Task: estimate the DFT-PBEsol result for tetragonal AlB$_{4}$N$_{5}$ (I$\bar{4}$m2, No. 119).
Answer: lowest optical phonon at the zone centre (negative if imaginary) 244.0 cm⁻¹, mean electronic relative permittivity 4.790, mean lattice thermal conductivity at 300 K 248.3 W/(m K), lattice thermal conductivity across the c axis at 300 K 305.6 W/(m K), mean lattice thermal conductivity at 300 K with a single isotope of each element 287.4 W/(m K) and long-wavelength refractive index (mean over directions) 2.188

Q: What does WC give for monoclinic Ca$_{5}$B$_{3}$O$_{9}$F (Cm, No. 8) (pressure: 6 GPa)?
A: The calculated smallest direct gap is 4.532 eV.

Task: estimate the DFT-r2SCAN result for tetragonal SnCd$_{4}$Se$_{5}$ (I$\bar{4}$, No. 82) ((001) biaxial strain, ε = +2%).
Answer: strain normal to the (001) plane -3.162 %

Experiment gives Mg2SiO4 (Pnma) at ambient pressure a volume of 10.34 Å³/atom (diffraction).
Task: estimate the DFT-r2SCAN result for orthorhombic Mg$_{2}$SiO$_{4}$ (Cmc2$_{1}$, No. 36) (pressure: 10 GPa).
Answer: volume 8.3 Å³ per atom

Q: What does r2SCAN+D3(BJ) give for rhombohedral ZrSHCl (R3m, No. 160) ([1$\bar{1}$00] axis strained uniaxially by -1.2%)?
A: The mean transverse strain is 0.248 %.

Q: What does rVV10 give for Hf2ReS3Te3 (P3m1, #156)?
A: The lowest optical phonon at the zone centre (negative if imaginary) is 16.18 cm⁻¹.

Task: estimate the DFT-HSE06 result for cubic K$_{2}$NaCaF$_{6}$ (Fm$\bar{3}$m, No. 225) (pressure: 6 GPa).
Answer: lowest optical phonon at the zone centre (negative if imaginary) -100.7 cm⁻¹

Task: estimate the DFT-HSE06 result for hexagonal Cu$_{3}$As (P6$_{3}$22, No. 182).
Answer: lowest optical phonon at the zone centre (negative if imaginary) -72.33 cm⁻¹

Q: What does optB88-vdW give for hexagonal SrCuP (P6$_{3}$/mmc, No. 194)?
A: The volume is 21.0 Å³ per atom.

Q: What does DFT-HSE06 give for CdCu2SiSe4 (I-42m)?
A: The calculated smallest direct gap is 1.535 eV and the hole mass (harmonic mean over directions) is 0.374 m_e.

Task: estimate the DFT-PBEsol result for YInO3 (Pnma) (+3% biaxial strain in the (001) plane, other dimensions held).
Answer: lowest optical phonon at the zone centre (negative if imaginary) 64.27 cm⁻¹

Q: What does DFT-PBEsol give for orthorhombic WTi$_{2}$Ru$_{5}$ (Fmm2, No. 42) (remark: without LO-TO splitting)?
A: The top optical phonon is 301 cm⁻¹.